First-principles data

Experimentally, unstrained O6Se2Sn (α, cubic, Pa-3) has a density of 4.534 g/cm³ (single crystal, calculated from X-ray cell). At the r2SCAN level, O6Se2Sn (Pa-3) (+0.75% uniaxial strain parallel to [001]) shows a volumetric mass density of 4.429 g cm⁻³, a mean nearest-neighbour distance of 1.750 Å, a shortest center-to-vertex distance in the O coordination polyhedron of 1.712 Å, a longest O–X distance (X = first-shell neighbor) of 1.713 Å and an average Poisson strain of -0.266 %.

At the PBE+D3(BJ) level, HfS6SnZr (P3m1) (biaxial ε_∥ = -1%, (0001) plane) shows a conduction-band effective mass of 0.51 m_e.

At the PBE+D3(BJ) level, gray selenium (Se) (under biaxial strain of +2.4% in the (0001) plane, other dimensions fixed) shows a conduction-band effective mass of 0.12 m_e.

At the r2SCAN level, Ta2Nb4AsP5 (Cm) (-1% uniaxial strain along [010]) shows an elastic strain energy of 1.355 meV atom⁻¹ and an axial stress under uniaxial loading (tensile positive) of -2.503 GPa.

At the PBEsol level, O3-CrNaO2 (R-3m) (-3% uniaxial strain parallel to [1-100]) (remark: not the ground state) shows an average volume per atom of 10.0 A^3/atom.

At the PBE+D3 level, GeN2OSi (Cm) (ε = -3% along [100], all other strain components zero) (remark: doubtful) shows a hole effective mass (harmonic mean over directions) of 4.148 m_e.

According to PBEsol, ordered GeS0.5Se1.5 (C2) (biaxial ε_∥ = +2.4%, (001) plane) has a conduction-band effective mass of 0.60 m_e.

Experimentally, Si2W (MoSi2-type, C11b, I4/mmm) has a formation enthalpy of -0.318 eV/atom (298 K). At the PET-OMAD-S (machine-learned potential) level, Si2W (P6/mmm) shows a formation enthalpy of 0.25 eV atom⁻¹.

At the PW91 level, post-perovskite CaIrO3 (under biaxial strain of +1.6% in the (001) plane, other dimensions fixed) shows a DOS near E_F (about ±0.2 eV) of 0.605 states/eV per atom.

At the r²SCAN+rVV10 level, PtS2Se2Sn (C2/m) shows a formation enthalpy of -0.48 eV atom⁻¹.

According to r2SCAN, PtSi2Ti (Pmma) has a theoretical electronic band gap of 0.00 eV.

According to r2SCAN, Ag2Al3Cu2 (I4mm) (biaxial ε_∥ = +1%, (001) plane) has a DOS near E_F (about ±0.2 eV) of 0.202 states/eV per atom, an elastic strain energy of 0.848 meV atom⁻¹ and a ⟨σ_∥⟩ (tension positive) of 0.945 GPa.

At the LDA level, ordered Sc0.5Ga0.5N (P3m1) shows an average volume per atom of 12.4 A^3/atom.

According to PBE, NbO5Ta (I4mm) has an average volume per atom of 19.1 A^3/atom.

According to PBEsol, AlC2V (P3m1) (biaxial ε_∥ = -1%, (0001) plane) has an a-axis lattice constant of 3.363 Å, a lattice constant c of 8.416 Å, a volumetric mass density of 4.106 g cm⁻³, a mean nearest-neighbour distance of 1.956 Å, a shortest center-to-vertex distance in the V coordination polyhedron of 1.947 Å and a longest V–X distance (X = first-shell neighbor) of 2.043 Å.

Experiment gives Ge2In2O7 (C2/m) at ambient pressure a volume of 12.54 Å³/atom (diffraction). At the r2SCAN level, monoclinic Ge2In2O7 (1.5 GPa) shows an average volume per atom of 12.9 A^3/atom.

At the LDA level, AuSn3 (I4/mmm) shows a DOS near E_F (about ±0.2 eV) of 0.458 states/eV per atom.

When In0.5Ga0.5N (alloy, wurtzite, P63mc) is measured, the band gap is 1.75 eV (film, 295 K, optical absorption). At the rSCAN level, InGaN2 (P3m1) shows a theoretical electronic band gap of 0.68 eV.

At the MACE-MPA-0+D3(BJ) (machine-learned potential) level, AsNbO5 (P4/nmm) (-1% uniaxial strain parallel to [110]) shows an average volume per atom of 13.4 A^3/atom.

At the PBE level, ordered In0.5Al0.5N (P4/mmm) shows a bulk modulus K of 192 GPa.

At the PBEsol level, ordered Mg0.2Cd0.8Se0.4Te0.6 (I-4m2) (-0.75% uniaxial strain parallel to [110]) shows a conduction-band effective mass of 0.07 m_e.

At the GFN1-xTB (tight binding) level, ordered Si0.5Sn0.5 (Imm2) shows an average volume per atom of 27.1 A^3/atom.

According to WC, Ba2O6RuTa (Fm-3m) (+3% uniaxial strain parallel to [001]) has a magnetization M of 0.09 Bohr magnetons per atom.

At the PET-OMat-S (machine-learned potential) level, Ca2H4Ni (Cmmm) shows a bulk modulus K of 42 GPa.